Simulation summary

We ran PBEsol on orthorhombic Y$_{2}$CoRu$_{3}$P$_{4}$ (C222) ((001) in-plane biaxial strain of -1%) (remark: without LO-TO splitting) and found that its highest Γ-point phonon frequency is 442 cm-1. When orthorhombic Cs$_{4}$AgI$_{3}$ (Cmmm) (at 2 GPa) is calculated with PBEsol (remark: without LO-TO splitting), the highest Γ-point phonon frequency is 95 cm-1. When cubic Sr$_{6}$SnS$_{8}$ (Fm$\bar{3}$m) (at the lattice parameters of Ca$_{6}$SnS$_{8}$) is calculated with RS-DDH, the theoretical direct band gap is 2.450 eV. We ran N12 on tetragonal Ag$_{2}$CdSiO$_{4}$ (I$\bar{4}$2m) (remark: doubtful) and found that its directionally averaged hole effective mass (harmonic mean) is 1.870 m₀. We ran HSE06+BSE on 4H-SiC (P63mc) (+3% shear strain between [0001] and [1-100]) and found that its refractive index at 589 nm including excitonic effects is 2.662. Measurements on unstrained SiC (4H, P63mc) find a refractive index of 2.6 (300 K, approximate, below the gap and above infrared absorption bands). We ran PET-OMat-S (machine-learned potential) on rock-salt SrO (Fm-3m) (+1.5% uniaxial strain along [001]) and found that its cell volume per atom is 17.8 Å³ per atom. In the lab, unstrained SrO (Fm-3m) shows a volume of 17.19 Å³/atom (298 K, diffraction). When orthorhombic Cu$_{2}$ZnGeSe$_{2}$Te$_{2}$ (Fmm2) is calculated with PET-MAD-S 1.6 (machine-learned potential), the formation energy per atom is -0.32 eV atom⁻¹. We ran PBEsol on Ag4Pt2GaSi (P-6m2) and found that its formation energy per atom is -0.17 eV atom⁻¹.